DFT results

| compound | symmetry | system | method | remark | result | experimental value |
|---|---|---|---|---|---|---|
| Zr2CrIr2CuAl2 | #115 | - | r2SCAN + spin-orbit coupling | - | orbital moments (spins along c, Zr) -0.018 μB; orbital moments (spins along c, Cr) 0.024 μB; orbital moments (spins along c, Al) -0.002 μB; orbital moments (spins along a, Zr) -0.022 μB; orbital moments (spins along a, Cr) 0.007 μB | - |
| CuGa2AsS2 | #119 | N dopant on a S site | HSE06 | further charges may be stable | transition level above valence band (0/-1) 0.49 eV; transition level below conduction band (0/-1) 0.67 eV | - |
| SrRuO3 | R-3c | - | r2SCAN | - | spin wave stiffness 504 meV Å²; exchange stiffness 6.7 pJ/m | SrRuO3 (Pnma): spin stiffness = 94.2 meV Å² (at 10 K, by inelastic neutron scattering, on coaligned single crystals) |
| Mg8NiAu2 | #12 | - | r2SCAN | - | field gradient Vzz (Au) 8.42 ×10²¹ V/m²; field gradient's asymmetry (Au) 0.99; quadrupole coupling size (Au) 111 MHz; highest NQR line (Au) 64.1 MHz | - |
| NaY(SO4)2 | #11 | T = 300 K | r2SCAN | - | lattice thermal conductivity within one 100 nm grain (a) 2.2 W/(m K) | - |
| Ni2GaO4 | #227 | - | r2SCAN+U | - | permittivity at 633 nm (ε1) -0.55; permittivity at 633 nm (ε2) 0.69 | - |
| Sc2AuS | #63 | - | r2SCAN | - | field gradient Vzz (Au) -30.7 ×10²¹ V/m²; field gradient's asymmetry (Au) 0.42; quadrupole coupling size (Au) 406 MHz; highest NQR line (Au) 209 MHz | - |
| zircon-type ScPO4 | I41/amd | Mn on Sc's site, in the growth that favours it most | r2SCAN with HSE06 band edges | - | formation energy with Fermi level at valence band top (charge +1) 0.33 eV; formation energy with Fermi level at valence band top (charge 0) 1.40 eV | - |